Benchmark for Na2TiF6 (P-3m1)

### Volume
| source | value | notes |
|---|---|---|
| experiment | 13.93 Å³/atom | diffraction |
| r2SCAN | 13.29 Å³/atom | calculated |

### Density
| source | value | notes |
|---|---|---|
| experiment | 2.78 g/cm³ | hexagonal |
| r2SCAN | 2.89 g/cm³ | calculated |